DFT results

Within DFT-PBEsol, CdMg2HgSTe3 in Pmm2 is found to have a calculated VBM–CBM gap of 0.66 eV.

The (010) facet of Al₆NbTi in #12 (5.8 Å thick film) was studied in DFT (r2SCAN), where its average DOS within approximately ±0.2 eV of the Fermi level equals 0.706 states/eV per atom.

Within PBE+D3(BJ), a two-dimensional (2D) nanosheet of TaInS₂Se₂ in #6 (2 monolayers) is found to have an average nearest-neighbor distance of 2.523 Å, an out-of-plane distance between the outermost atoms of 8.961 Å and an average layer spacing d_avg of 5.860 Å.

The (010) facet of CuNiCo in #44 (7.2 Å thick film) was studied in DFT-PBEsol, where its net magnetic moment μ equals 0.79 μB/atom.

A neutral Cd-on-Te antisite in Mg2Cd2Se3Te in Pmm2 (32-atom cell) was studied in DFT-PBE (remark: doubtful), where its calculated largest E_g near the Fermi energy equals 0.761 eV.

Sn substituting for Al (site 2 of 2) in ScGa3Al2N6 in P3m1 (25% Sn) was studied in HSE03 (remark: doubtful), where its cell spin magnetic moment equals 0.250 μ_B and its largest atomic spin magnetic moment equals 0.054 μ_B.

Within DFT-PBE, the (100) facet of MoTi₃N₂ in #44 (4.1 Å thick film) (remark: doubtful: it includes the strain energy of another functional's geometry) is found to have a surface formation energy of 1.67 J/m2.

Within DFT-PBEsol, a V_{As} (q = 0) center (site 1 of 5) in Ga₆PAs₅ in #156 (36-atom supercell) (remark: doubtful) is found to have a cell spin magnetic moment of 0.249 μ_B and a largest atomic spin magnetic moment of 0.027 μ_B.

rock-salt lithium bromide in #225 was studied in RPBE+D3, where its atomic volume equals 20.8 Å³ per atom. Experimentally, LiBr (Fm-3m) has a volume of 20.81 Å³/atom (diffraction).

A two-dimensional (2D) nanosheet of PbSi₃C₃Sn in #160 (1-layer-thick film) was studied in optB88-vdW, where its cleavage energy equals 0.46 J/m2.

bismuth selenochloride in #62 was studied in PBE+D4 (remark: doubtful: it includes the strain energy of another functional's geometry), where its formation enthalpy equals -0.70 eV per atom.

GaIn₂ScO₆ in #146 was studied in DFT (r2SCAN) (remark: doubtful: it includes the strain energy of another functional's geometry), where its formation enthalpy equals -2.38 eV per atom.

Within DFT (r2SCAN), the (111) facet of antifluorite potassium telluride (19.0 Å thick film) is found to have an electron affinity of 1.11 eV.

A two-dimensional (2D) nanosheet of AsSbI₆ in #146 (2 monolayers) was studied in HSE06@PBE, where its ionization energy equals 6.34 eV.

Within MEAM (force field), CuCo in #12 is found to have a modulus of rigidity (Hill average) of 70.37 GPa, an E_Hill of 185.8 GPa, a Voigt-Reuss-Hill Poisson ratio ν_VRH of 0.320, an isotropic aggregate V_P of 5.515 km/s, a polycrystalline transverse sound velocity of 2.838 km/s and a Debye temperature Θ_D from the average sound velocity of 417.5 K.

Hf substituting for Ti in rutile TiO2 in P42/mnm (1 in 8) was studied in hybrid DFT (HSE06), where its calculated largest E_g near the Fermi energy equals 3.394 eV and its calculated E_gap (HOMO-LUMO) equals 3.394 eV. In the lab, undoped TiO2 (rutile, P42/mnm) shows a band gap of 3.05 eV (298 K).